First-principles data

At the r2SCAN meta-GGA level, tellurium-site selenium (Se_Te) in La2NTe (Cccm, No. 66) (1 out of 8) shows a cell length a of 5.843 Å, a unit-cell edge length b of 13.35 Å, a lattice parameter c of 5.940 Å, an avg. dopant–NN distance (16 neighbors) of 3.774 Å and a change in average atomic volume of -1.116 %.

According to r2SCAN meta-GGA, Nb3WMo4 (P4/mmm, No. 123) has a cell length a of 3.201 Å and a lattice parameter c of 12.83 Å.

At the r2SCAN meta-GGA level, Ti3Ir2Ge3 (P-62m, No. 189) shows a cell length a of 7.073 Å and a lattice parameter c of 2.921 Å.

According to r2SCAN meta-GGA, cadmium-site indium (In_Cd) in ordered Mg0.75Cd0.25O (Cmmm, No. 65) (1 out of 4) has a cell length a of 6.212 Å, a unit-cell edge length b of 8.760 Å, a lattice parameter c of 3.085 Å, an avg. dopant–NN distance (6 neighbors) of 2.235 Å and a change in average atomic volume of 1.392 %.

At the r2SCAN meta-GGA level, gallium-site tin (Sn_Ga) (site 3 of 5) in ordered GaP0.8Sb0.2 (Cm, No. 8) (1 out of 15) shows a cell length a of 13.20 Å, a unit-cell edge length b of 3.980 Å, a lattice parameter c of 9.750 Å, an avg. dopant–NN distance (4 neighbors) of 2.638 Å and a change in average atomic volume of 1.903 %.

According to r2SCAN meta-GGA, indium-site ruthenium (Ru_In) (site 2 of 6) in ordered In0.75Al0.25P0.875Sb0.125 (R3m, No. 160) (1 out of 18) has a cell length a of 4.128 Å, a lattice parameter c of 81.50 Å, an avg. dopant–NN distance (4 neighbors) of 2.288 Å and a change in average atomic volume of -1.502 %.

At the r2SCAN meta-GGA level, vanadium-site copper (Cu_V) in strontium orthovanadate (R-3m, No. 166) (1 out of 4) shows a cell length a of 5.559 Å and a lattice parameter c of 20.34 Å.

At the r2SCAN meta-GGA level, V3Ag2 (Fmmm) shows a cell length a of 4.274 Å, a unit-cell edge length b of 4.279 Å, a lattice parameter c of 16.28 Å, a ρ of 8.224 g/cc, an average nearest-neighbor distance ⟨d_NN⟩ of 2.625 Å and a mean V–neighbor distance (8 nearest neighbors) of 2.597 Å.

According to r2SCAN meta-GGA, Ba2YAuO6 (Fm-3m, No. 225) has a cell length a of 8.388 Å.

According to DFT (PBEsol), Cr7Se8 (C2/m) has a cell length a of 11.65 Å, a unit-cell edge length b of 7.374 Å and a lattice parameter c of 8.369 Å. Measurements on it find b = 7.374 Å (diffraction, on the paper's own axes).

At the r2SCAN meta-GGA level, Al6AsSb5 (C2, No. 5) shows a cell length a of 13.62 Å, a unit-cell edge length b of 6.090 Å and a lattice parameter c of 8.618 Å.

According to r2SCAN meta-GGA, V2WFe (Fm-3m, No. 225) has a cell length a of 5.924 Å, a ρ of 10.91 g/cc, an average nearest-neighbor distance ⟨d_NN⟩ of 2.565 Å and a minimum atomic pair distance r_min of 2.565 Å.

According to DFT (PBEsol), cobalt-site indium (In_Co) in Heusler Co2FeSi (1 out of 16) has a cell length a of 5.609 Å, an avg. dopant–NN distance (8 neighbors) of 2.576 Å and a change in average atomic volume of 3.221 %.

At the r2SCAN meta-GGA level, copper-site antimony (Sb_Cu) in cupric oxide (P42/mmc, No. 131) (1 out of 16) shows a cell length a of 2.931 Å, a lattice parameter c of 5.170 Å, an avg. dopant–NN distance (4 neighbors) of 2.098 Å and a change in average atomic volume of 3.427 %.

According to r2SCAN meta-GGA, Ba2Zn3TlSn4 (P-4m2, No. 115) has a cell length a of 4.898 Å, a lattice parameter c of 11.36 Å, a ρ of 7.004 g/cc, an average nearest-neighbor distance ⟨d_NN⟩ of 2.959 Å and a mean Tl–neighbor distance (4 nearest neighbors) of 2.927 Å.

According to DFT (PBEsol), TmPtP (P-6m2, No. 187) has a cell length a of 4.059 Å, a lattice parameter c of 3.915 Å, a ρ of 11.74 g/cc, an average nearest-neighbor distance ⟨d_NN⟩ of 2.580 Å and a minimum atomic pair distance r_min of 2.343 Å.